First-principles data

HfV2WO10 (space group P4, #75) by r2SCAN → calculated smallest direct gap 1.430 eV
LaNbO4 (space group I41/a) by DD-r²SCANH+SOC → calculated smallest direct gap 6.794 eV [experiment: LaNbO4 (monoclinic fergusonite, C2/c): band gap 4.35 eV (powder, UV-vis diffuse reflectance)]
villiaumite (NaF), biaxially strained by +1.5% in the (111) plane by HSEsol → calculated smallest direct gap 8.391 eV [experiment: unstrained NaF (Fm-3m): band gap 11.5 eV (approximate)]
K3Zn2F7 (space group I4/mmm, #139), +2.4% biaxial (100) strain at constant perpendicular cell length by r²SCAN50 → calculated smallest direct gap 11.77 eV
hexagonal LiO (space group P63/mmc), +1.6% biaxial strain in the (10-10) plane, other dimensions held by DD-PBE0 → calculated smallest direct gap 5.763 eV [experiment: unstrained LiO (P63/mmc): optical gap 3.0 eV (powder, 295 K, UV/Vis diffuse reflectance)]
h-BN (space group P63/mmc, #194) by HSE06 → calculated smallest direct gap 6.031 eV [experiment: BN (hexagonal (layered), P63/mmc): smallest direct gap 6.42 eV (film, 300 K, photocurrent excitation spectroscopy)]
SnCl3Br (space group Pmn21) by revM11 → calculated smallest direct gap 9.662 eV
Pb2CdSnTe4 (space group R3m, #160), +1% [0001] uniaxial strain by HSE06 → calculated smallest direct gap 1.018 eV, energy relative to the unstrained cell 0.124 meV/atom, uniaxial stress, positive in tension 0.249 GPa
SbSeCl (space group P63mc, #186) by PBEsol+D3 → calculated smallest direct gap 0.822 eV
KNa2PO3S (space group Cm, #8), -1.5% biaxial (001) strain at constant perpendicular cell length by DD-RSH-CAM → calculated smallest direct gap 7.873 eV
BaAg2SnS2Se2 (space group C2, #5), biaxially strained by -1% in the (001) plane by LAK → calculated smallest direct gap 1.338 eV
SrY2O4 (space group Cmcm) by PBEsol → calculated smallest direct gap 3.125 eV [experiment: SrY2O4 (Pnma): band gap 6.1 eV (vacuum-ultraviolet reflectance)]
Ba2La2Ag2SeS5 (space group Cm, #8), keeping the Sr2La2Ag2SeS5 lattice by DD-r²SCANH+SOC → calculated smallest direct gap 2.271 eV
Hf3Sn2SSe9 (space group P3m1) by HSE06 → calculated smallest direct gap 1.723 eV
In2GaAlO6 (space group P-6m2), at 10 GPa by PBE0-1/3 → calculated smallest direct gap 5.793 eV
Ra2ZnSeO6 (space group Fm-3m), on the lattice of Ra2ZnTeO6 by HSE06 (remark: doubtful) → calculated smallest direct gap 0.706 eV
Ga5P4Sb (space group I-4m2) by LC-ωPBE → calculated smallest direct gap 5.814 eV
SnSi2Ge2 (space group Cm, #8) by mBJ → calculated smallest direct gap 0.946 eV
NaAlTe2 (space group P-3m1, #164) by HSE06 → calculated smallest direct gap 1.851 eV
CaZnO2 (space group Cmcm, #63) by HSE06 → calculated smallest direct gap 3.841 eV
Bi2WO6 (space group Aea2) by CAM-B3LYP → calculated smallest direct gap 6.236 eV
RbCdP (space group P63/mmc, #194), keeping the KCdP lattice by B3LYP → calculated smallest direct gap 1.396 eV
AgBiSBr2 (space group Cmcm, #63) by r²SCANh → calculated smallest direct gap 1.300 eV
MgGa2SiN4 (space group I-42m), +3% biaxial strain in the (001) plane, other dimensions held by HSE06 → calculated smallest direct gap 3.802 eV
CaMg2NP (space group P4/mmm, #123) by LDA → calculated smallest direct gap 0.328 eV
Sc2BAlN4 (space group P3m1, #156) by HSE06 → calculated smallest direct gap 3.700 eV
LuInNb2O8 (space group Cm, #8) by HSE06 → calculated smallest direct gap 5.559 eV
KLu2NbO6 (space group C2/m, #12) by r²SCAN+D3(BJ) → calculated smallest direct gap 3.863 eV
AgTlGeF6 (space group P312, #149), biaxially strained by -4.5% in the (0001) plane by PBEsol → calculated smallest direct gap 2.654 eV
CsRbO2 (space group Imm2) by DD-r²SCANH → calculated smallest direct gap 4.751 eV
MgZn3Te4 (space group P-43m, #215), biaxially strained by -3% in the (110) plane by GW (G₀W₀@PBE) → calculated smallest direct gap 2.172 eV [experiment: unstrained MgZn3Te4 (alloy, F-43m): band gap 2.4 eV (UV-vis-NIR transmittance)]
Hg2Zn2S3Te (space group P3m1, #156) by HSE06 (remark: doubtful: the run may have ended in a false, metastable or unconverged electronic or spin state) → calculated smallest direct gap 0.169 eV